DFT results

* Li3AuS2 [R32]: HSE06 hybrid DFT (remark: doubtful) hole mass (harmonic mean over directions) 3.000 m_e
* chalcopyrite CuGaTe2 [I-42d], +1% uniaxial strain along [110], other dimensions held: r2SCAN meta-GGA hole mass (harmonic mean over directions) 0.168 m_e, energy relative to the unstrained cell 0.821 meV/atom, uniaxial stress, positive in tension 0.957 GPa [experimental value: CuGaTe2 (I-42d): hole mass 0.65 m_e (powder, doped, 300 K, density-of-states mass from measured Seebeck and Hall data)]
* C4H20Cl6Ir2O6 [P-1]: r²SCAN+D3(BJ) (remark: doubtful) hole mass (harmonic mean over directions) 8.221 m_e
* C4H4N8O2 [P21/c, No. 14]: r²SCAN+D3(BJ) (remark: doubtful) hole mass (harmonic mean over directions) 3.108 m_e